| compound | symmetry | case | functional | remark | average volume per atom [Å^3/atom] | observed |
|---|---|---|---|---|---|---|
| GaAlP2 | P-4m2 | - | DFT-PBEsol | - | 20 | - |
| Sr2HfZrO6 | Fm-3m | - | MACE-MPA-0+D3(BJ) (machine-learned potential) | - | 14 | - |
| ordered Sn0.5Ge0.25Si0.25 | Pm | - | PET-OMat-S (machine-learned potential) | - | 29 | - |
| ordered Ge0.2Si0.8C | I-4m2 | - | DFT-PBEsol | - | 11 | - |
| trigonal Te | P3121 | at 4.5 GPa | PBE+D3(BJ) | - | 29 | Te (P3121) at ambient pressure: volume 33.99 Å³/atom (diffraction) |
| W3HfSi5 | Cm | - | DFT (LDA) | - | 14 | - |
| Al2InGaO6 | R3 | - | DFT-PBEsol | - | 10 | - |
| TaNbO5 | Pm | external pressure of 6 GPa | DFT-r2SCAN | - | 13 | - |
| SnHfSi2O8 | Pmmm | - | DFT-PBEsol | - | 10 | - |
| wurtzite indium monoantimonide | P6_3mc | (11-20)-plane biaxial strain: +3% | PET-OMat-S (machine-learned potential) | - | 38 | unstrained InSb (F-43m): volume 34.12 Å³/atom (diffraction) |
| zinc-blende GaBi | F-43m | +1.6% uniaxial strain along [001] | DFT-r2SCAN | - | 32 | - |
| InY2AlN4 | P-4m2 | uniaxial strain ∥ [100]: +1% | DFT-PBE | - | 15 | - |
| NbP | I41md | -1.6% uniaxial strain along [110] | DFT-PBEsol | - | 15 | - |
| triiron silicide (Fe3Si) | Fm-3m | - | AM05 | - | 11 | volume 11.24 Å³/atom (diffraction) |
| CrTaNb2N4 | R-3m | - | DFT-PBEsol | - | 10 | - |
| Ta2O5 | Cmmm | +1% biaxial strain in the (100) plane | DFT-PBEsol | - | 14 | unstrained Ta2O5 (Pmmm): volume 12.73 Å³/atom (diffraction) |
| Li12Mn4SO11 | Amm2 | +2% biaxial strain in the (010) plane | DFT-PBEsol | not the ground state | 11 | - |
| rutile niobium(IV) oxide | - | - | revTPSS | - | 12 | NbO2 (I41/a): volume 11.59 Å³/atom (diffraction) |
| InB5N5P | P3m1 | - | rev-vdW-DF2 | - | 10 | - |
| MoSeTe | P63mc | +0.8% biaxial strain in the (0001) plane | PBE+D3(BJ) | - | 22 | - |
| Mg3GeO4 | Cm | - | rev-vdW-DF2 | - | 11 | - |
| Sn6S | P-31c | - | r2SCAN+rVV10 | - | 25 | - |
| Mg6S3Se2Te | Cm | - | PET-OMAD-S (machine-learned potential) | - | 25 | - |
| ordered PbTe0.75Se0.25 | Pm-3m | - | MACE-MPA-0 (machine-learned potential) | - | 34 | - |
| ordered CoGe0.25Si0.75 | R3 | (0001)-plane biaxial strain: +3% | PET-OMAD-S (machine-learned potential) | - | 11 | - |
| TaW2MoP4 | Cm | (001)-plane biaxial strain: -0.8% | DFT-PBEsol | - | 14 | - |
| TiVO4 | Pmc2_1 | - | MACE-MPA-0 (machine-learned potential) | - | 17 | - |
| rock-salt LuS | Fm-3m | - | DFT-PBEsol | - | 19 | volume 18.85 Å³/atom (diffraction) |
| Ga4P2AsSb | Cm | - | MACE-MPA-0 (machine-learned potential) | - | 24 | - |
| copper (Cu) | Fm-3m | - | PBE+D3(BJ) | - | 11 | volume 11.81 Å³/atom (diffraction) |
| ordered Hg0.5Zn0.5O | R3m | - | DFT (LDA) | - | 14 | - |
| 4H-carborundum | P6_3mc | (0001)-plane biaxial strain: -1.2% | WC | - | 10 | unstrained SiC (R3m): volume 10.33 Å³/atom (diffraction) |